First-principles data

dineodymium tritelluride (Pnma) / AM05 / unit-cell edge length a 12.221 Å / b-axis lattice constant 4.374 Å / c-axis length 11.771 Å; vs measured: a = 12.186, b = 4.387, c = 11.869 Å (153 K, diffraction, on the paper's own axes)
Ga2Sn2S5 (Pna2_1) / HSE06+D3 / unit-cell edge length a 12.227 Å / b-axis lattice constant 6.149 Å / c-axis length 10.728 Å; vs measured: a = 12.41, b = 6.22, c = 10.88 Å (diffraction, on the paper's own axes)
copper iron disulfide (I-42d) / BLYP / unit-cell edge length a 5.372 Å / c-axis length 10.611 Å; vs measured: a = 5.299, c = 10.434 Å (chalcopyrite)
β-RuP4 (P-1) / PBE0 / unit-cell edge length a 4.704 Å / b-axis lattice constant 7.139 Å / c-axis length 7.507 Å / interaxial angle alpha 111.17 deg / unit-cell angle β 90.37 deg / angle between the a and b axes 100.41 deg; vs measured: a = 4.713 Å (diffraction, on the paper's own axes)
klockmannite cupric selenide / B3LYP / unit-cell edge length a 4.089 Å / c-axis length 17.818 Å; vs measured: a = 3.94, c = 17.25 Å (klockmannite, approximately B18 type, subcell; superstructure a'=12a)
cubic europium(II) titanate / PBE+D3 / unit-cell edge length a 3.899 Å; vs measured: a = 3.897 Å (perovskite, cubic or pseudocubic cell)
YCo3B2 (P6/mmm) / revPBE / unit-cell edge length a 5.031 Å / c-axis length 3.026 Å; vs measured: a = 5.032, c = 3.025 Å (X-ray diffraction)
BGSe (Pc) / GGA-PBEsol / unit-cell edge length a 7.612 Å / b-axis lattice constant 6.513 Å / c-axis length 14.660 Å / unit-cell angle β 121.07 deg; vs measured: a = 7.625, b = 6.511, c = 14.702 Å (X-ray diffraction, on the paper's own axes)
NaAsS2 (P2_1/c) / r²SCANh / unit-cell edge length a 5.856 Å / b-axis lattice constant 11.523 Å / c-axis length 5.597 Å / unit-cell angle β 90.74 deg
Heusler Ni2MnSn (Fm-3m) / MS2 / unit-cell edge length a 5.971 Å; vs measured: a = 6.046 Å (L2_1 Heusler austenite)
strontium boride (Pm-3m) / optB86b-vdW / unit-cell edge length a 4.187 Å; vs measured: a = 4.198 Å (cubic)
caesium triborate (P2_12_12_1) / revPBE / unit-cell edge length a 6.303 Å / b-axis lattice constant 8.668 Å / c-axis length 10.171 Å; vs measured: a = 6.213, b = 8.521, c = 9.17 Å (diffraction, on the paper's own axes)
B2 ScIr (Pm-3m) / GGA-PBE / unit-cell edge length a 3.228 Å; vs measured: a = 3.205 Å (CsCl type)
zirconium(III) iodide (Pmmn) / SCAN / unit-cell edge length a 6.677 Å / b-axis lattice constant 13.015 Å / c-axis length 7.523 Å; vs measured: a = 6.679, b = 12.594, c = 7.292 Å (293 K, diffraction, on the paper's own axes)
Heusler Mn2VAl / optB88-vdW / unit-cell edge length a 5.794 Å; vs measured: a = 5.874 Å (L21, 298 K)
NaCl-type lanthanum monosulphide / r²SCAN0 / unit-cell edge length a 5.872 Å; vs measured: a = 5.854 Å
Cs3Bi2I6Cl3 (P-3m1) / optB86b-vdW / unit-cell edge length a 8.226 Å / c-axis length 9.953 Å; vs measured: a = 8.244, c = 10.034 Å (trigonal layered <111> halide perovskite, 300 K, synchrotron powder XRD refinement)
disodium peroxide (P-62m) / r²SCAN0 / unit-cell edge length a 6.106 Å / c-axis length 4.407 Å; vs measured: a = 6.22, c = 4.47 Å (hexagonal)
gold / MS2 / unit-cell edge length a 4.076 Å; vs measured: a = 4.08 Å (fcc)
B2 YAu / HSE / unit-cell edge length a 3.594 Å; vs measured: a = 3.559 Å (diffraction)
cubanite (CuFe2S3) (Pnma) / r²SCANh / unit-cell edge length a 6.251 Å / b-axis lattice constant 11.121 Å / c-axis length 6.481 Å; vs measured: a = 6.226, b = 11.102, c = 6.455 Å (diffraction, on the paper's own axes)
thorium oxide telluride (P4/nmm) / BLYP (remark: it relaxed far from the starting structure) / unit-cell edge length a 4.087 Å / c-axis length 15.095 Å; vs measured: a = 4.11, c = 7.52 Å
CsBi3Se5 (Pnma) / r²SCAN-L / unit-cell edge length a 22.896 Å / b-axis lattice constant 4.188 Å / c-axis length 12.506 Å; vs measured: a = 22.74, b = 4.171, c = 12.472 Å (293 K, diffraction, on the paper's own axes)
PbVO3Cl (Pnma) / BLYP (remark: it relaxed far from the starting structure) / unit-cell edge length a 11.356 Å / b-axis lattice constant 5.357 Å / c-axis length 8.143 Å; vs measured: a = 10.022, b = 5.288, c = 7.171 Å (single crystal, 153 K, single-crystal X-ray diffraction, on the paper's own axes)